hexagonal AuSrAs in P-6m2 ((0001)-plane biaxial strain: +2.4%) was studied in TM, where its volume equals 25 Å³/atom. Within DFT-HSE06, PtTe2 in P-3m1 (+1% biaxial strain in the (0001) plane) is found to have a volume of 25 Å³/atom. As measured, unstrained PtTe2 (P-3m1) has a volume of 24.43 Å³/atom (diffraction). Within DFT-r2SCAN, orthorhombic Bi2Ba2S7 in Imma is found to have a volume of 29 Å³/atom. H-type La2Si2O7 (ε_[010] = +0.8%, uniaxial) was studied in DFT-r2SCAN, where its volume equals 13 Å³/atom. Experimentally, unstrained La2Si2O7 (P-1) has a volume of 13.17 Å³/atom (diffraction). Within PET-OMat-S (machine-learned potential), monoclinic Mo2V7 in C2/m (under 4 GPa pressure) is found to have a volume of 14 Å³/atom. Within DFT-PBEsol, tetragonal Ru3V in I4/mmm is found to have a volume of 13 Å³/atom. Within DFT-PBEsol, monoclinic Zn2Mg2S2TeSe in Pm is found to have a volume of 24 Å³/atom. CoPd in Pmma (+3% biaxial strain in the (001) plane) was studied in DFT-PBEsol, where its volume equals 13 Å³/atom. Within DFT-PBEsol, trigonal Zn6IrCdBa in P3m1 is found to have a volume of 18 Å³/atom. orthorhombic SnPb3SeTe2S in Pmm2 ((001)-plane biaxial strain: +1.6%) was studied in DFT-HSE06, where its volume equals 31 Å³/atom. trigonal Ag2YbP2 in P-3m1 was studied in DFT-PBEsol, where its volume equals 19 Å³/atom. Within DFT-r2SCAN, TlUF6 in R-3 is found to have a volume of 17 Å³/atom. Within DFT-PBEsol, Ni3Au3Sn2 in Pm (-0.8% biaxial strain in the (001) plane) is found to have a volume of 15 Å³/atom. TcPdO4 in P21/c was studied in DFT-PBEsol, where its volume equals 11 Å³/atom. zinc-blende CoN was studied in DFT-PBEsol, where its volume equals 9 Å³/atom. Within r²SCAN+D3(BJ), tetragonal Cd8Mg in I4/mmm is found to have a volume of 21 Å³/atom. Cs2UI6 in Fm-3m was studied in DFT-PBEsol, where its volume equals 45 Å³/atom. rhombohedral Fe3TiHfSb2 in R3m was studied in DFT-PBEsol, where its volume equals 15 Å³/atom. Within DFT-r2SCAN, monoclinic Sn3SSeTe in C2 is found to have a volume of 29 Å³/atom. Within PET-OMat-S (machine-learned potential), trigonal Nb2Ta3CN4 in P3m1 is found to have a volume of 11 Å³/atom. monoclinic Nb2Au2SeS5 in Cm was studied in DFT-r2SCAN, where its volume equals 19 Å³/atom. Within EAM (force field), Ag5Au3 in P2/m is found to have a volume of 17 Å³/atom. Within DFT-r2SCAN, cubic AlRuCrHf in F-43m (↑↑ spin arrangement) is found to have a volume of 15 Å³/atom. tetragonal Zn2IrSc3 in I4/mmm (I4/mmm ordered phase, 56% dissimilar pairs) was studied in DFT-r2SCAN, where its volume equals 18 Å³/atom. Within DFT-PBEsol, BaSrRhH5 in Imm2 (-1.2% uniaxial strain along [100]) is found to have a volume of 14 Å³/atom. Within PET-OMat-S (machine-learned potential), monoclinic Bi2CuAu2Co in C2/m is found to have a volume of 20 Å³/atom. triclinic NiPdCaSrAs4 in P1 (ε_[100] = +1%, uniaxial) was studied in DFT-PBEsol, where its volume equals 20 Å³/atom. Within r²SCAN+D3(BJ), hexagonal InSe in P63/mmc (initialized in the wurtzite phase) is found to have a volume of 30 Å³/atom. GaAl4BP6 in Cm (+1% uniaxial strain along [010]) was studied in DFT-r2SCAN, where its volume equals 19 Å³/atom. Within DFT-r2SCAN, rhombohedral NiCoZr2Si2 in R-3m is found to have a volume of 17 Å³/atom. tetragonal Ir7Mn in I4/mmm was studied in SevenNet-l3i5 (machine-learned potential), where its volume equals 14 Å³/atom. Within TM, rhombohedral Al5Ta in R32 is found to have a volume of 16 Å³/atom.